First-principles data

In5Cl9 (R-3c), at 6 GPa | LDA | hole eff. mass (directional harmonic avg.) 1.292 m_e
Ag3CuIn8 (C222), -4.5% biaxial strain in the (001) plane | PBE+D3(BJ) (remark: doubtful) | mean density of states in a window of roughly ±0.4 eV centred on EF 0.347 states/eV per atom
HgMnTe2 (Pmmm) | PET-OMat-S (machine-learned potential) | V/N 27.0 Å^3/atom
4H-carborundum (P63mc), under uniaxial strain of +2.4% in the [1-100] direction, other dimensions fixed | PW91 | energy difference ΔE with respect to the unstrained lattice 8.744 meV per atom | σ (uniaxial, tension positive) 11.14 GPa
chromium diiodide (CrI2) (P21), -3% uniaxial strain parallel to [100] | SevenNet-l3i5+D3(BJ) (machine-learned potential) | V/N 31.2 Å^3/atom; vs experiment: unstrained CrI2 (Cmc21): volume = 33.43 Å³/atom (diffraction)
Er3Cr4Ge4 (Immm) | PBE | E_f -0.40 eV atom⁻¹
BST 50/50 (BaSrTi2O6) (Pmm2) | PBEsol | longest Ba bond length in the first coordination shell 2.870 angstrom
WNb2VO8 (Pm), under uniaxial strain of +3% in the [100] direction, other dimensions fixed | PBEsol (remark: doubtful) | net magnetization 0.15 μ_B/atom
LiVO3 (R-3) | PBEsol | density 3.659 g/cm3 | nearest-neighbor distance averaged over all atoms 1.792 angstrom | cell parameter a 4.884 angstrom | lattice parameter c 13.96 angstrom | average of the 6 shortest interatomic distances from the V site 1.903 angstrom; vs experiment: LiVO3 (monoclinic, C2/c): density = 3.0005 g/cm³
HfTiSi4 (Amm2) | PBEsol | E_f -0.66 eV atom⁻¹
Mg5Co9P7 (P-6), +2% uniaxial strain along [0001], other dimensions held | PBE | mean density of states in a window of roughly ±0.4 eV centred on EF 0.698 states/eV per atom | energy difference ΔE with respect to the unstrained lattice 3.592 meV per atom | σ (uniaxial, tension positive) 3.982 GPa
Sc2Ge2Te5 (P-3m1), -1.2% uniaxial strain parallel to [0001] | rev-vdW-DF2 | cell parameter a 4.179 angstrom | lattice parameter c 16.86 angstrom | density 5.687 g/cm3 | nearest-neighbor distance averaged over all atoms 2.913 angstrom | minimum first-shell coordination distance d_min of Ge 2.959 angstrom | longest Ge bond length in the first coordination shell 2.989 angstrom
Ga4TeSeS2 (P3m1), +1% uniaxial strain parallel to [1-100] | optB88-vdW | V/N 25.5 Å^3/atom
YScInN3 (Imm2) | LDA | theoretical direct band gap 1.434 eV
2-MnP4 (P-1) | PBE (remark: doubtful: it includes the strain energy of another functional's geometry) | total energy with respect to the I4/mmm structure -575.8 meV per atom
PdAgAl4 (R-3m), under 7.5 GPa | PBEsol | mean density of states in a window of roughly ±0.2 eV centred on EF 0.326 states/eV per atom